DFT results

Formula & Symmetry & Case & measured & Method & Remark & Calculated E$_{gap}$ [eV] \\
\hline
La2ZnTiO6 & P21/c & (010) surface, 11.2 Å film & bulk La2ZnTiO6 (P21/c): band gap = 3.9 eV (powder, diffuse reflectance) & HSE12s & - & 4.99 \\
Co$_{4}$Fe$_{5}$Ni & P4/m & - & - & r2SCAN+rVV10 & - & 0.00 \\
CrF$_{6}$Ge$_{2}$ & P$\bar{1}$ & isolated sheet, 1 layer & - & hybrid DFT (HSE06) & - & 3.99 \\
As$_{5}$LaY$_{4}$ & C2/m & (110) face, 7.8 Å film & - & rMS-RPBEl & - & 0.58 \\
SeSn & P2$_{1}$/m & isolated sheet, 1 layer & SeSn (alpha phase, Pnma): band gap = 1.4 eV (few layers, film, 6 layers, 4.2 K, scanning tunneling spectroscopy) & hybrid DFT (HSE06) & doubtful: the cells may differ in a second way, such as a distortion that only some of them made, so their differences needn't come from the stated change & 1.38 \\
Y5CN4 & R-3m & (11-20) surface, 3.4 Å film & - & HISS & doubtful: the k-points may have missed a band edge, or a crossing of bands & 0.63 \\
ordered CdS$_{0.5}$Se$_{0.5}$ & Pmmn & - & - & hybrid DFT (HSE06) & - & 0.63 \\
NSc$_{2}$ & I4$_{1}$/amd & (001) face, 4.7 Å film & - & DFT (PBEsol) & - & 0.00 \\